Within PBEsol, SnFe2PbO6 (space group R3) (-2.4% uniaxial strain along [0001]) is found to have a magnetization M of 0.00 μ_B/atom. Within rev-vdW-DF2, SnGe3Se4 (space group Pm) (-2% uniaxial strain along [100]) is found to have a mean atomic volume of 24.4 Å³/atom. distrontium rhodate (Sr2RhO4) (space group I4/mmm) was studied in PBE, where its mean atomic volume equals 14.0 Å³/atom. CsCNO (space group Pnma) was studied in MACE-MPA-0 (machine-learned potential) (remark: without LO-TO splitting), where its top zone-centre optical mode equals 2156 cm⁻¹. Within PBEsol, GeSi3O8 (space group C2/m) (at 4 GPa) is found to have a mean atomic volume of 8.1 Å³/atom. Within LDA, Al6P5As (space group C222) is found to have a hole conductivity effective mass (directional harmonic mean) of 0.323 m_e. CoBiO2S (space group Pmm2) was studied in HSE06, where its maximum local spin moment equals 2.719 μB. Experimentally, unstrained PbS0.5Se0.5 (alloy, Fm-3m) has a band gap of 0.33 eV (300 K). Pb2SSe (space group R-3m) (+1% biaxial strain in the (11-20) plane) was studied in HSE06, where its calculated minimum direct energy gap equals 0.966 eV. Within PBEsol, Si3Ge2Sn (space group Imm2) is found to have a frequency of the lowest Γ-point optical mode (negative values denote imaginary frequencies) of 65.26 cm⁻¹. Ni8CoFe2Mn (space group Pmm2) was studied in LDA, where its electronic density of states near the Fermi level (within about 0.4 eV) equals 0.915 states/eV per atom, its spin polarization around the Fermi energy equals -35.36 % and its maximum local spin moment equals 3.067 μB. Within PBE, NaKH2S2 (space group Pm) (-1.5% biaxial strain in the (001) plane, other dimensions held) is found to have a strain-induced change in total energy of 0.644 meV/atom and a mean in-plane stress σ∥ (positive = tensile) of -0.336 GPa. Within PBE, Al8P7Sb (space group Cm) (remark: doubtful) is found to have a CBM effective mass of 0.34 m_e. NaSbSTe (space group Pmm2) (at 4 GPa) was studied in PBE, where its a equals 4.189 angstrom, its b equals 5.620 angstrom, its unit-cell parameter c equals 12.54 angstrom, its volumetric mass density equals 5.139 g/cm^3, its mean nearest-neighbor separation equals 2.773 angstrom and its minimum distance from Na to its nearest neighbors equals 2.706 angstrom. Within MACE-MPA-0 (machine-learned potential), NbSi4C3Ge2 (space group P3m1) is found to have a mean atomic volume of 14.0 Å³/atom. Within RPBE, CoPbSO (space group Cmcm) is found to have an electronic density of states near the Fermi level (within about 0.2 eV) of 0.414 states/eV per atom, a spin polarization around the Fermi energy of -94.53 % and a maximum local spin moment of 2.330 μB. aurous chloride (AuCl) (space group P6_3mc) was studied in MACE-MPA-0+D3(BJ) (machine-learned potential), where its mean atomic volume equals 23.4 Å³/atom.